Computed values

## tetragonal SnAuCu(001) slab [I4/mmm], film thickness 19.4 Å
GGA-PBE results
mean nearest-neighbour distance: 2.743 Å
z_max − z_min of the slab's atomic positions: 17.13 Å
shortest interatomic contact: 2.683 Å

## rhombohedral Al₂InScO₆ [R3], Cd-on-Al substitution (site 1 of 2), site fraction 1/8
GGA-PBEsol results
remark: doubtful
total spin moment m_s of the cell: 1 μB

## rhombohedral Sn₂Si₃C₂Ge₃ [R3m]
DFT-LDA results
V/N: 18.5 A^3/atom

## orthorhombic ZnMg₃O₄ [Cmmm], Li-on-Mg substitution (site 1 of 2), site fraction 1/18
GGA-PBEsol results
computed largest E_g near the Fermi energy: 3.406 eV
computed energy separation between the highest filled and lowest empty states: 0.000 eV

## tetragonal AlSc₂N₃(110) slab [I4/mmm], film thickness 8.8 Å
r2SCANh results
computed smallest direct gap: 1.851 eV

## rhombohedral Pt₂Ti₂GeSi [R3m], neutral Si vacancy, 24 atoms/cell
DFT-LDA results
computed energy separation between the highest filled and lowest empty states: 0.000 eV

## rutile-type ruthenium dioxide, neutral Ru vacancy, supercell of 24 atoms, under ruthenium-rich conditions
GGA-PBE results
defect formation energy: 2.55 eV

## hexagonal molybdenum phosphide (MoP) [P6₃/mmc], C-on-P substitution, x_C = 25%
revPBE results
mean density of states in a window of roughly ±0.4 eV centred on E_F: 0.419 states/eV per atom

## 4H-NbSe2 [P-6m2], neutral Se vacancy (site 3 of 4), 36-atom cell
r2SCAN+D3(BJ) results
remark: doubtful
mean density of states in a window of roughly ±0.4 eV centred on E_F: 0.650 states/eV per atom

## cubic niobium (Nb) [Im3̄m]
r²SCAN results
V/N: 18.3 A^3/atom
observed: volume = 18.56 Å³/atom (diffraction)

## B1 sodium chloride(110) slab, film thickness 15.8 Å
PET-MAD-S 1.6 (machine-learned potential) results
surface energy: 0.39 J m-2
observed: NaCl (Fm-3m): surface energy = 0.3 J/m² (single crystal)

## tetragonal NbVO₄(110) slab [I4₁md], film thickness 7.0 Å
WC results
vacuum work function: 4.93 eV

## VCo4Ni3Si4 [Pm], neutral Si-on-Ni antisite (site 3 of 3), 24-atom cell, from the pure elements
PET-OMat-S (machine-learned potential) results
defect formation energy: 0.33 eV

## orthorhombic Al₃In₂P₅(100) slab [Imm2], film thickness 8.0 Å
HSE06@PBE results
computed VBM–CBM gap: 2.12 eV

## Rh, (111) film, about 11 Å thick
DFT-LDA results
vacuum work function: 5.57 eV

## monoclinic GaIn₅As₆(010) slab [Cm], film thickness 19.5 Å
GGA-PBE results
computed smallest direct gap: 0.265 eV